Calculated properties

1. corundum-type gallium oxide(0001), t_film = 9.1 Å: PBE+D3(BJ) ionisation energy 6.8 eV
2. TaNbAsP (Imm2): rev-vdW-DF2 (remark: doubtful: it includes the strain energy of another functional's geometry) formation energy -0.8 eV atom⁻¹
3. FePtSi2 (P21): revPBE (remark: doubtful: it includes the strain energy of another functional's geometry) formation energy -0.3 eV atom⁻¹
4. ZnV2O6 (zinc metavanadate) (C2), neutral vacant O site (Va_O) (site 3 of 3), 36-atom host supercell: r2SCAN computed widest DOS gap near the Fermi level EF 1.428 eV, computed occupied-unoccupied gap 0.000 eV [measured: undoped ZnV2O6 (C2/m): band gap = 2.09 eV (powder, diffuse reflectance)]
5. NaCl-type strontium oxide, P substitutional on O (P_O), on 1 of 16 sublattice sites: LDA substitution energy 7.1 eV
6. WGeSi (P4/nmm): PBEsol volume per atom 14 A^3/atom
7. Sn2Ge2TeSe3 (Pm): LDA volume per atom 25 A^3/atom
8. InGa2As2Sb (P3m1): PET-MAD-S 1.6+D3(BJ) (machine-learned potential) elastic stiffness constant C44 27.45 GPa, Poisson's ratio from the Hill-averaged bulk and shear moduli 0.273, Vickers hardness predicted by an empirical model 4.475 GPa, polycrystalline P-wave velocity 4.134 km s⁻¹, aggregate shear-wave velocity VS 2.310 km s⁻¹, elastic-constant Debye temperature TD 257.8 K
9. PbSiCS (R3m), sheet, 2 layers: PBE+D3(BJ) (remark: doubtful) CBM depth below vacuum 3.9 eV
10. YSc4AlN6 (Cm): LDA (remark: doubtful: it includes the strain energy of another functional's geometry) formation energy -2.3 eV atom⁻¹
11. Ga5AlAs6 (P1), neutral antisite Al on the Ga sublattice (Al_Ga) (site 3 of 5), 24-atom supercell, elemental reference states: PBEsol E_f -0.2 eV
12. Cd2Zn8Te3S3Se4 (Pm): LDA volumetric mass density 5.504 g/cc, mean nearest-neighbour distance 2.411 Å, cell parameter a 6.948 Å, length of lattice vector b 4.038 Å, cell parameter along the c axis 16.75 Å, angle β between the conventional lattice vectors a and c 97.94 °
13. GeSiO4(0 1 0) (Pc), t_film = 5.1 Å: PBE+D3 (remark: doubtful: it includes the strain energy of another functional's geometry) E_surf 0.8 J/m²
14. CaGa4O7 (C2/c), neutral Ga vacancy (site 2 of 2), 24-atom cell: HSE06@PBE computed occupied-unoccupied gap 2.052 eV, cell spin magnetic moment 3 μB, highest spin magnetic moment among all atomic sites 0.459 μB
15. rock-salt lithium hydride: LDA (remark: doubtful: it includes the strain energy of another functional's geometry) formation energy -0.5 eV atom⁻¹ [measured: formation enthalpy = -21.61 kcal/mol (rock-salt, 298 K)]
16. InTe (indium monotelluride) (R3m), atomically thin sheet, number of layers: 1: PBE+D3(BJ) computed Eg^dir 1.726 eV [measured: InTe (P63/mmc): band gap = 2.1 eV (film, 1 layer, scanning tunnelling spectroscopy)]